First-principles data

PBEsol predicts that AgLa (space group Pm-3m) has a bulk modulus of 58 GPa. As measured, it has a bulk modulus of 48.9 GPa (270 K, from measured elastic constants).